First-principles data

Sc4FeCo [P4/mmm] was studied in DFT (PBEsol), where its lattice constant a equals 3.084 Å, its lattice constant c equals 11.46 Å, its density equals 4.488 g/cm³ and its mean distance to the nearest neighbour equals 2.641 Å.

When unstrained Cs2PtI6 (Fm-3m) is measured, a = 11.158 Å (diffraction). cubic cesium platinum iodide [#225] (-0.75% biaxial strain in the (111) plane) was studied in DFT (r2SCAN), where its lattice constant a equals 11.53 Å, its density equals 5.303 g/cm³, its mean distance to the nearest neighbour equals 3.003 Å, its shortest distance from Pt to its first shell of neighbours equals 2.699 Å, its longest distance from Pt to its first shell of neighbours equals 2.699 Å and its strain normal to the (111) plane equals 0.400 %.

Within r2SCAN+rVV10, monoclinic TiSn2Te2Se4 [#12] (-1% biaxial strain in the (001) plane) is found to have a lattice constant a of 6.771 Å, a lattice constant b of 11.43 Å, a lattice constant c of 6.317 Å, a density of 5.819 g/cm³, a mean distance to the nearest neighbour of 2.658 Å and a shortest distance from Sn to its first shell of neighbours of 2.690 Å.

Within DFT (r2SCAN), orthorhombic TaLiS3 [#62] (+2% biaxial strain in the (010) plane) is found to have a lattice constant a of 6.197 Å, a lattice constant b of 11.11 Å, a lattice constant c of 5.852 Å, a density of 4.682 g/cm³, a mean distance to the nearest neighbour of 2.339 Å and a shortest distance from Li to its first shell of neighbours of 2.535 Å.

Within DFT (r2SCAN), orthorhombic Pb3Sn2Si3 [#38] (+1.5% biaxial strain in the (001) plane) is found to have a lattice constant a of 4.444 Å, a lattice constant b of 9.087 Å, a lattice constant c of 12.57 Å, a density of 6.172 g/cm³, a mean distance to the nearest neighbour of 2.696 Å and a shortest distance from Pb to its first shell of neighbours of 2.669 Å.

trigonal Al4CuAg2Ir [#156] (+0.5% biaxial strain in the (0001) plane) was studied in DFT (r2SCAN), where its lattice constant a equals 4.246 Å, its lattice constant c equals 8.088 Å, its density equals 7.620 g/cm³, its mean distance to the nearest neighbour equals 2.550 Å, its shortest distance from Cu to its first shell of neighbours equals 2.451 Å and its longest distance from Cu to its first shell of neighbours equals 2.888 Å.

When AuSn4 (Ccce) is measured, a = 6.547, b = 11.757, c = 6.496 Å (X-ray diffraction, on the paper's own axes). When unstrained AuSn4 (η, PtSn4 type, Aea2) is measured, the density is 9.2 g/cm³. η-AuSn4 [Ccce] (+1.2% uniaxial strain along [100]) was studied in DFT (r2SCAN), where its lattice constant a equals 6.570 Å, its lattice constant b equals 11.96 Å, its lattice constant c equals 6.521 Å, its density equals 8.707 g/cm³, its mean distance to the nearest neighbour equals 2.900 Å and its shortest distance from Au to its first shell of neighbours equals 2.900 Å.

hexagonal AlZnTi [#194] (+2% uniaxial strain along [1-100]) was studied in DFT (r2SCAN), where its lattice constant a equals 4.311 Å, its lattice constant c equals 5.839 Å, its density equals 5.018 g/cm³, its mean distance to the nearest neighbour equals 2.595 Å, its shortest distance from Zn to its first shell of neighbours equals 2.466 Å and its longest distance from Zn to its first shell of neighbours equals 2.490 Å.

rhombohedral Pt7Nb6 [#166] was studied in DFT (r2SCAN), where its lattice constant a equals 5.219 Å, its lattice constant c equals 27.54 Å, its density equals 14.75 g/cm³ and its mean distance to the nearest neighbour equals 2.680 Å.

Within HSE06+D3, monoclinic C8H2Cl4O4 [#12] (at 1.5 GPa) is found to have a lattice constant a of 8.040 Å, a lattice constant b of 11.15 Å, a lattice constant c of 5.345 Å, a density of 2.110 g/cm³, a mean distance to the nearest neighbour of 1.335 Å and a shortest distance from Cl to its first shell of neighbours of 1.696 Å.

monoclinic Ga4K3RbH4 [#6] was studied in DFT (r2SCAN), where its lattice constant a equals 7.466 Å, its lattice constant b equals 4.716 Å, its lattice constant c equals 8.150 Å, its density equals 3.017 g/cm³ and its β of the conventional cell equals 111.3 °.

Within DFT (r2SCAN), orthorhombic Ta2TiZrN4 [#25] (-2% biaxial strain in the (001) plane) is found to have a lattice constant a of 2.946 Å, a lattice constant b of 5.352 Å, a lattice constant c of 5.295 Å, a density of 11.08 g/cm³, a mean distance to the nearest neighbour of 2.164 Å and a shortest distance from Ti to its first shell of neighbours of 2.158 Å.

Hf4AuGeC2 [P-6m2] (-1.5% biaxial strain in the (0001) plane) was studied in DFT (r2SCAN), where its lattice constant a equals 3.244 Å, its lattice constant c equals 13.87 Å, its density equals 13.24 g/cm³, its mean distance to the nearest neighbour equals 2.417 Å, its shortest distance from C to its first shell of neighbours equals 2.255 Å and its longest distance from C to its first shell of neighbours equals 2.273 Å.

rhombohedral In5N2As2Sb [#160] (-1% uniaxial strain along [0001]) was studied in DFT (r2SCAN), where its lattice constant a equals 4.045 Å, its lattice constant c equals 50.70 Å, its density equals 6.058 g/cm³, its mean distance to the nearest neighbour equals 2.376 Å, its shortest distance from Sb to its first shell of neighbours equals 2.750 Å and its longest distance from Sb to its first shell of neighbours equals 2.815 Å.

orthorhombic strontium trisulfide [#41] was studied in hybrid DFT (HSE06), where its lattice constant a equals 6.985 Å, its lattice constant b equals 8.078 Å, its lattice constant c equals 7.210 Å, its density equals 3.001 g/cm³, its mean distance to the nearest neighbour equals 2.295 Å and its shortest distance from Sr to its first shell of neighbours equals 3.008 Å.

Experiment gives Ti3Sr4O10 (I4/mmm) a = 3.9, c = 28.1 Å (Ruddlesden-Popper). n = 3 Ruddlesden–Popper Ti3Sr4O10 was studied in hybrid DFT (HSE06), where its lattice constant a equals 3.897 Å, its lattice constant c equals 28.11 Å, its density equals 5.089 g/cm³, its mean distance to the nearest neighbour equals 2.103 Å, its shortest distance from Ti to its first shell of neighbours equals 1.935 Å and its longest distance from Ti to its first shell of neighbours equals 1.986 Å.

Within DFT (r2SCAN), tetragonal Bi2Ca2SrBaO [#107] is found to have a lattice constant a of 4.899 Å, a lattice constant c of 17.69 Å, a density of 5.779 g/cm³ and a mean distance to the nearest neighbour of 2.840 Å.

Mo3VSe3Te5 [P3m1] (at 1.5 GPa) was studied in r2SCAN+rVV10, where its lattice constant a equals 3.448 Å, its lattice constant c equals 26.80 Å, its density equals 7.303 g/cm³, its mean distance to the nearest neighbour equals 2.616 Å, its shortest distance from Se to its first shell of neighbours equals 2.483 Å and its longest distance from Se to its first shell of neighbours equals 2.550 Å.

Measurements on unstrained CuPN2 (I-42d) find a = 4.503, c = 7.616 Å (powder X-ray diffraction). tetragonal CuPN2 [#122] (-0.8% uniaxial strain along [001]) was studied in hybrid DFT (HSE06), where its lattice constant a equals 4.497 Å, its lattice constant c equals 7.561 Å, its density equals 5.323 g/cm³, its mean distance to the nearest neighbour equals 1.757 Å, its shortest distance from N to its first shell of neighbours equals 1.636 Å and its longest distance from N to its first shell of neighbours equals 1.636 Å.

Within DFT (r2SCAN), monoclinic SnMn16Ge [#12] (+1.2% uniaxial strain along [010]) is found to have a lattice constant a of 8.318 Å, a lattice constant b of 7.647 Å, a lattice constant c of 7.018 Å, a density of 8.774 g/cm³, a mean distance to the nearest neighbour of 2.328 Å and a shortest distance from Ge to its first shell of neighbours of 2.563 Å.

hexagonal Ba3As2Sb [#189] was studied in hybrid DFT (HSE06), where its lattice constant a equals 8.968 Å, its lattice constant c equals 6.632 Å, its density equals 4.914 g/cm³, its mean distance to the nearest neighbour equals 3.027 Å, its shortest distance from As to its first shell of neighbours equals 2.573 Å and its longest distance from As to its first shell of neighbours equals 2.573 Å.

Experiment gives Mn3Si (low temperature form, Fm-3m) at ambient pressure a density of 6.71 g/cm³ (pycnometry). Within DFT (PBEsol), cubic trimanganese silicide [#223] (at 2 GPa) is found to have a lattice constant a of 4.384 Å, a density of 7.604 g/cm³, a mean distance to the nearest neighbour of 2.257 Å, a shortest distance from Mn to its first shell of neighbours of 2.192 Å, a longest distance from Mn to its first shell of neighbours of 2.685 Å and a change in volume of -0.727 %.

When SnSe (orthorhombic, Pnma) at ambient pressure is measured, the density is 6.18 g/cm³. tetragonal tin monoselenide [#87] (at 3 GPa) was studied in hybrid DFT (HSE06), where its lattice constant a equals 11.13 Å, its lattice constant c equals 3.821 Å, its density equals 5.545 g/cm³, its mean distance to the nearest neighbour equals 2.678 Å, its shortest distance from Sn to its first shell of neighbours equals 2.678 Å and its longest distance from Sn to its first shell of neighbours equals 3.085 Å.

In the lab, C5H8F4N2O (C2/c) shows a = 10.33, b = 10.607, c = 6.864 Å (93 K, on the paper's own axes). Within r2SCAN+D3(BJ), C5H8F4N2O [C2/c] is found to have a lattice constant a of 10.12 Å, a lattice constant b of 10.52 Å, a lattice constant c of 6.784 Å, a density of 1.802 g/cm³, a mean distance to the nearest neighbour of 1.228 Å and a β of the conventional cell of 106.2 °.

Measurements on CuGaO2 (R-3m) find a density of 6.034 g/cm³ (X-ray). CuGaO2 [Fdd2] was studied in DFT (PBEsol), where its lattice constant a equals 6.529 Å, its lattice constant b equals 6.531 Å, its lattice constant c equals 8.750 Å, its density equals 5.883 g/cm³ and its mean distance to the nearest neighbour equals 1.917 Å.

Within DFT (r2SCAN), cubic CuNiMg2 [#225] is found to have a lattice constant a of 6.135 Å, a density of 4.916 g/cm³ and a mean distance to the nearest neighbour of 2.656 Å.

Sc4Fe [I4/m] (-1.5% uniaxial strain along [001]) was studied in DFT (r2SCAN), where its lattice constant a equals 8.148 Å, its lattice constant c equals 3.146 Å, its density equals 3.748 g/cm³, its mean distance to the nearest neighbour equals 2.672 Å, its shortest distance from Fe to its first shell of neighbours equals 2.672 Å and its longest distance from Fe to its first shell of neighbours equals 2.672 Å.

Sb2SSe2 [C2/m] (at 0.5 GPa) was studied in r2SCAN+D3(BJ), where its lattice constant a equals 14.02 Å, its lattice constant b equals 3.942 Å, its lattice constant c equals 9.730 Å, its density equals 5.418 g/cm³, its mean distance to the nearest neighbour equals 2.618 Å and its mean distance from the Sb site to its first shell of neighbours equals 2.762 Å.

La2Co2Ge [R-3m] was studied in DFT (r2SCAN), where its lattice constant a equals 4.022 Å, its lattice constant c equals 26.21 Å, its density equals 6.352 g/cm³ and its mean distance to the nearest neighbour equals 2.588 Å.

MgZrTe2 [P63/mmc] (at 0.5 GPa) was studied in hybrid DFT (HSE06), where its lattice constant a equals 4.028 Å, its lattice constant c equals 14.09 Å, its density equals 6.222 g/cm³, its mean distance to the nearest neighbour equals 2.907 Å, its shortest distance from Zr to its first shell of neighbours equals 2.936 Å and its longest distance from Zr to its first shell of neighbours equals 2.936 Å.

La4Zn2Al [R-3m] was studied in DFT (r2SCAN), where its lattice constant a equals 5.253 Å, its lattice constant c equals 25.43 Å, its density equals 5.848 g/cm³ and its mean distance to the nearest neighbour equals 3.162 Å.

monoclinic GaZn2Au8 [#12] was studied in DFT (r2SCAN) (remark: doubtful: the k-mesh, or the interpolation on it, may be too coarse), where its lattice constant a equals 14.69 Å, its lattice constant b equals 4.036 Å and its lattice constant c equals 6.511 Å.